Calculated properties

Ge₂SiC [P3m1] by GFN1-xTB (tight binding) => D(E) averaged from about 0.4 eV below to about 0.4 eV above E_F 0.147 states/eV per atom
TiSiO4 [Cmmm], (010) surface, 9.4 Å film by DFT-LDA => E_surf 1.51 J m⁻²
TaNb₂P₃ [Cc] by PET-OMAD-S (machine-learned potential) => E_f -1.08 eV atom⁻¹
B₃Sb₂As [Imm2] by r2SCAN meta-GGA => average volume per atom 16.6 A^3/atom
ordered W₀.₅Mo₀.₅ [Imma], (010) surface plane, 6.7 Å thin film by DFT (PBEsol) => E_surf 3.42 J m⁻²
In3PAsSb [Imm2], (100) surface, 10.9 Å film by DFT (PBEsol) => IP 4.66 eV
ordered Zr₀.₅Ti₀.₅N [P4/mmm] by DFT (PBEsol) => D(E) averaged from about 0.4 eV below to about 0.4 eV above E_F 0.400 states/eV per atom
InAl₂N₃ [Cm] by PBEsol+D3(BJ) => harmonic average of the effective mass of holes over crystal directions 0.560 m_0
perovskite magnesium metagermanate by DFT (PBEsol) => K_0 196 GPa [measured: bulk modulus = 229 GPa (perovskite)]
LiCoF4 [P21/c] by r2SCAN+rVV10 (remark: not the ground state) => maximum local spin moment 3.055 μB [measured: ordered moment = 3.62 μB (for Co, 2 K, neutron powder diffraction)]
KHg₂ [Imma], (110) surface plane, 4.5 Å thin film by DFT (PBE) (remark: doubtful) => D(E) averaged from about 0.2 eV below to about 0.2 eV above E_F 0.573 states/eV per atom
WIrO₄ [P-42₁m], (100) surface plane, 9.2 Å thin film by DFT (PBE) => IP 5.26 eV
NaAg₃Li₄S₄ [P-43m] by PBE+D3(BJ) => Hill-averaged shear modulus G_H 17.65 GPa, E_VRH 47.75 GPa, highest Gamma-point phonon wavenumber of the calculated cell 341.9 cm-1, ΔH_mix relative to NaLiS (F-43m) and AgLiS (F-43m) 4.209 meV per atom, Poisson's ratio (Voigt–Reuss–Hill average) 0.352, aggregate compressional wave velocity V_P 4.404 km s⁻¹
ZrNbO4 [P-4m2], Y substituting for Zr, 1 in 4 by DFT (PBEsol) => D(E) averaged from about 0.4 eV below to about 0.4 eV above E_F 0.394 states/eV per atom
Pb₁₂S₁₀TeSe [C2/m] by DFT (PBE) => average volume per atom 28.0 A^3/atom
NiAl2 [P-3m1] by rSCAN => D(E) averaged from about 0.4 eV below to about 0.4 eV above E_F 0.398 states/eV per atom